Calculated properties

PBEsol run on Ti2ZrPb3O9 [No. 25] (remark: doubtful) finished: reciprocal of the direction-averaged inverse hole effective mass = 0.502 m0
PBE run on YInGa4N6 [Cm], +3.6% biaxial strain in the (010) plane finished: energy difference ΔE with respect to the unstrained lattice = 26.43 meV/atom, mean biaxial stress (tension positive) = 8.797 GPa
PBEsol+D3(BJ) run on Cu3CsS2 [No. 12] finished: calculated lowest direct bandgap = 0.765 eV
PBE+U run on FeAgGe2O6 [No. 21] finished: average volume per atom = 17.1 A^3/atom
PBE+D3(BJ) run on w-AlN, +0.8% isotropic strain within the (10-10) plane finished: energy difference ΔE with respect to the unstrained lattice = 1.516 meV/atom, mean biaxial stress (tension positive) = 3.173 GPa
LDA run on InN [F-43m] finished: average volume per atom = 15.1 A^3/atom; vs expt.: InN (P63mc): volume 15.39 Å³/atom (diffraction)
r²SCAN run on GeSi2C2Sn [No. 8], +1% [010] uniaxial strain finished: longest Ge–neighbour distance in the first coordination sphere = 2.547 Å, strain averaged over the two transverse directions = -0.181 %
PET-OMAD-S (machine-learned potential) run on Pt2Sb3 [No. 194] finished: lowest optical phonon frequency at Γ (imaginary shown as negative) = 24.84 cm-1
r²SCAN run on Cs2AgBiF6 [Fm-3m] finished: calculated lowest direct bandgap = 3.871 eV
PBE run on ScGa2AlO6 [Cm], -0.75% biaxial strain in the (100) plane finished: a-axis lattice constant = 11.43 Å, b-axis length = 3.038 Å, lattice constant c = 6.405 Å, volumetric mass density = 4.777 g/cc, avg. NN distance rNN = 1.911 Å, distance from gallium to the closest atom in its first coordination shell = 1.854 Å
r²SCAN run on Ru2ThGe2 [No. 139], +0.8% [110] uniaxial strain finished: a-axis lattice constant = 4.301 Å, lattice constant c = 9.893 Å, volumetric mass density = 10.52 g/cc, avg. NN distance rNN = 2.614 Å, distance from germanium to the closest atom in its first coordination shell = 2.448 Å, longest Ge–neighbour distance in the first coordination sphere = 2.609 Å
PBE run on Nb5TaC6 [No. 25], at the lattice parameters of TaNb5N6 finished: density of states N(E) averaged over approximately EF ± 0.4 eV = 0.675 states/eV per atom
r²SCAN run on ScLuTa2O8 [P2] finished: average volume per atom = 12.1 A^3/atom
LAK run on Cd4CCl4 [I4/mmm] (remark: doubtful: it includes the strain energy of another functional's geometry) finished: formation energy per atom = -0.61 eV per atom
PET-OMat-S (machine-learned potential) run on ZnPbSe2 [No. 156] finished: formation energy per atom = -0.50 eV per atom
HSE06@PBE run on SnGeSeTe, atomically thin sheet, uniaxial strain εyy = -1.6%, y in-plane and ⊥ shortest lattice vector finished: calculated lowest direct bandgap = 0.956 eV
PBE run on NbLaO4 [No. 13] finished: volumetric mass density = 5.852 g/cc, avg. NN distance rNN = 2.003 Å, a-axis lattice constant = 5.312 Å, b-axis length = 5.755 Å, lattice constant c = 5.520 Å, ∠(a, c) of the conventional cell = 95.85 °; vs expt.: NbLaO4 (monoclinic, C2/c): density 5.906 g/cm³ (powder, X-ray density, XRD unit cell)
PBE+D3(BJ) run on β-Si3N4 [P63/m], started as P63 finished: ΔE relative to P63/m = 0.00 meV/atom
PBE run on Al2NP [P3m1] finished: bulk modulus K = 108 GPa
PBE run on ordered Ga0.5Al1.5O3 [No. 155] finished: energy per atom referenced to the R3 atomic arrangement = 7.613 meV/atom
PBEsol run on Ge2SiC [No. 25] finished: average volume per atom = 16.6 A^3/atom
PBE0@PBE run on K3NaS2O8 [P-3m1], at 7.5 GPa finished: calculated lowest direct bandgap = 9.212 eV
PBEsol run on NiKPS4 [No. 136], +3% (001) biaxial strain, out-of-plane dimension fixed finished: energy difference ΔE with respect to the unstrained lattice = 8.681 meV/atom, mean biaxial stress (tension positive) = 1.823 GPa
PBEsol run on V2Ti2GeSi [No. 99], at the lattice parameters of Hf2V2GeSi finished: density of states N(E) averaged over approximately EF ± 0.2 eV = 0.623 states/eV per atom
HSE06@PBE run on HgInAsS3 [No. 9], +1.5% (001) biaxial strain, out-of-plane dimension fixed finished: calculated band-gap energy = 1.60 eV
PBE run on IrPtNi2Si4 [Pm], -2% biaxial strain in the (100) plane finished: a-axis lattice constant = 5.442 Å, b-axis length = 3.424 Å, lattice constant c = 5.757 Å, volumetric mass density = 9.549 g/cc, avg. NN distance rNN = 2.348 Å, distance from iridium to the closest atom in its first coordination shell = 2.333 Å
PBE+D3(BJ) run on ordered MoS1.25Se0.75 [No. 156], -1% isotropic strain within the (0001) plane finished: CBM effective mass = 0.59 m0
r²SCAN run on HfZr4NbN6 [Cm], +1.5% biaxial strain in the (001) plane finished: longest Nb–neighbour distance in the first coordination sphere = 2.296 Å, ε⊥ (normal to the (001) plane) = -0.906 %
PBEsol run on Y2BiAlO6 [Fm-3m] (remark: doubtful: the gap is so narrow that the bands may be inverted) finished: CBM effective mass = 0.56 m0
PBEsol run on AuNiPdSn [P3m1], -1.2% biaxial strain in the (11-20) plane finished: density of states N(E) averaged over approximately EF ± 0.2 eV = 0.505 states/eV per atom, average electron speed at the Fermi level = 4.792 10⁵ m/s, energy difference ΔE with respect to the unstrained lattice = 1.472 meV/atom, mean biaxial stress (tension positive) = -1.150 GPa
LDA run on PtVS4 [No. 10] finished: density of states N(E) averaged over approximately EF ± 0.2 eV = 0.433 states/eV per atom, spin polarization near the Fermi level = 72.47 %, maximum local spin moment = 1.044 Bohr magnetons
MACE-MPA-0+D3(BJ) (machine-learned potential) run on trigonal Te [No. 152], +2% [11-20] uniaxial strain (remark: doubtful: it relaxed to a cell whose proportions differ from the given one's by over 8%; without LO-TO splitting) finished: highest Γ-point phonon frequency = 97 cm-1; vs expt.: unstrained Te (crystalline tellurium, P3121): highest zone-centre phonon 142 cm⁻¹ (Raman scattering)